DFT results

| crystal | space group | case | method | remark | result | experiment |
|---|---|---|---|---|---|---|
| Ag₂FeO₈RbV₂ | P3̄, trigonal | neutral Rb-on-Ag antisite defect (Rb_Ag), simulation box of 42 atoms | DD-RSH-CAM | not the ground state | computed maximum gap around the Fermi energy 4.853 eV; computed energy separation between the highest filled and lowest empty states 4.853 eV; total spin moment per cell 15 μB; largest local magnetic moment (spin contribution) 4.383 μB | - |
| Cd2SnO4 | Pbam | Ni substituting for Sn, 1 in 4 | HSE06 hybrid DFT | - | computed maximum gap around the Fermi energy 2.300 eV; computed energy separation between the highest filled and lowest empty states 2.300 eV | - |
| AlCu₄In₃O₈ | C2/m, monoclinic | neutral Cu vacancy (VCu) (2-fold site), simulation box of 32 atoms | HSE06 hybrid DFT | - | computed maximum gap around the Fermi energy 1.384 eV; computed energy separation between the highest filled and lowest empty states 0.000 eV; total spin moment per cell 1 μB; largest local magnetic moment (spin contribution) 0.310 μB | - |
| BeCdGe₂P₄ | I4̄, tetragonal | - | N12-SX | - | computed maximum gap around the Fermi energy 1.907 eV; computed energy separation between the highest filled and lowest empty states 1.907 eV | - |
| Ge₃O₈Ti | P2/m, monoclinic | - | r2SCANh | - | computed maximum gap around the Fermi energy 2.859 eV; computed energy separation between the highest filled and lowest empty states 2.859 eV | - |
| hexagonal perovskite Ba₅Nb₄O₁₅ | - | Nb-site Sc (ScNb) (3-fold site), site fraction 1/4 | DFT-LDA | - | computed maximum gap around the Fermi energy 2.092 eV; computed energy separation between the highest filled and lowest empty states 0.000 eV | undoped Ba5Nb4O15 (P-3m1): band gap 3.59 eV (powder, UV-vis diffuse reflectance) |
| WMo3S3Se5 | Cm | neutral S-on-Mo antisite (next to 2 S and 4 Se), 24-atom cell | PBEsol0 | doubtful | computed maximum gap around the Fermi energy 0.990 eV; computed energy separation between the highest filled and lowest empty states 0.990 eV | - |
| O₄Sn₂Ti | P4₂/mbc, tetragonal | O-site Ge (GeO) (next to 1 Sn and 2 Ti), site fraction 1/16 | r2SCAN meta-GGA | - | computed maximum gap around the Fermi energy 0.636 eV; computed energy separation between the highest filled and lowest empty states 0.636 eV | undoped O4Sn2Ti (P42/mbc): band gap 1.5 eV (powder, surface photovoltage spectroscopy) |
| Ga₂N₈Si₃Zn₃ | Cmm2, orthorhombic | - | B1WC | - | computed maximum gap around the Fermi energy 1.637 eV; computed energy separation between the highest filled and lowest empty states 1.637 eV | - |
| benitoite-type BaO₉Si₄ | - | Si-site Mn (MnSi) (6-fold site), site fraction 1/8 | HSE06 hybrid DFT | - | computed maximum gap around the Fermi energy 4.148 eV; computed energy separation between the highest filled and lowest empty states 4.148 eV; total spin moment per cell 3 μB; largest local magnetic moment (spin contribution) 2.715 μB | - |
| half-Heusler GePtTi | F4̄3m, cubic | Ti-site Pd (PdTi), site fraction 1/8 | HSE06 hybrid DFT | - | computed maximum gap around the Fermi energy 0.711 eV; computed energy separation between the highest filled and lowest empty states 0.056 eV | - |
| K2SrTa2O7 | I4/mmm | F substituting for O (site 1 of 3), 1 in 14 | HSE06 hybrid DFT | - | computed maximum gap around the Fermi energy 3.735 eV; computed energy separation between the highest filled and lowest empty states 0.000 eV | K2SrTa2O7 (I4/mmm): optical gap 3.8 eV (roughly, at an unstated temperature, by diffuse reflectance, on a powder) |
| F₂HLi | R3̄m, rhombohedral | - | PBEsol0 | - | computed maximum gap around the Fermi energy 11.36 eV; computed energy separation between the highest filled and lowest empty states 11.36 eV | - |
| K2Sb2SeTe3 | P1 | neutral Se-on-Sb antisite (site 1 of 2), 32-atom cell | DD-RSH-CAM | doubtful | computed maximum gap around the Fermi energy 0.883 eV | - |
| BiMg₂O₆Sc | R3, rhombohedral | Sc-site Sn (SnSc), site fraction 1/7 | HSE06 hybrid DFT | - | computed maximum gap around the Fermi energy 3.052 eV; computed energy separation between the highest filled and lowest empty states 0.000 eV | - |
| orthorhombic N₂SiZn | Pna2₁, orthorhombic | Zn-site In (InZn), site fraction 1/8 | r2SCAN meta-GGA | - | computed maximum gap around the Fermi energy 3.205 eV; computed energy separation between the highest filled and lowest empty states 0.000 eV | - |